Computed values

NbBO$_{4}$ [I4$_{1}$/amd, No. 141] by HSE06, on the structure from r2SCAN+rVV10 -> high-frequency dielectric constant (HSE06) 5.04
HoMgIn [P-62m] by r2SCAN meta-GGA -> bulk resistivity at room temperature 32.9 micro-ohm cm
Mn$_{4}$Ta$_{2}$O$_{9}$ [P$\bar{3}$c1, No. 165] by HSE06 hybrid DFT -> computed energy gap 4.04 eV [experimental value: band gap 3.5 eV (powder, UV-vis diffuse reflectance)]
K$_{2}$AgP [Cmcm, No. 63] by r2SCAN meta-GGA -> phononic thermal conductivity κ$_{ph}$ parallel to the crystallographic a axis at 300 K from the BTE at the r2SCAN level 1.57 W/m·K, r2SCAN lattice thermal conductivity κ$_{L}$ in the b direction at 300 K from the phonon Boltzmann equation 1.46 W/m·K, c-axis phonon thermal conductivity κ$_{ph}$ at T = 300 K (Boltzmann transport equation, r²SCAN meta-GGA) 2.04 W/m·K, MFP below which phonons contribute 50% of κ$_{lat}$ at 300 K (r²SCAN, BTE) 10.5 nm, κ$_{L}$ (avg., isotopically pure, 300 K, r2SCAN-BTE) 1.70 W/m·K, four-phonon scattering rate of heat-carrying phonons normalized to their total rate at 300 K (Boltzmann equation, r2SCAN functional) 12.9 %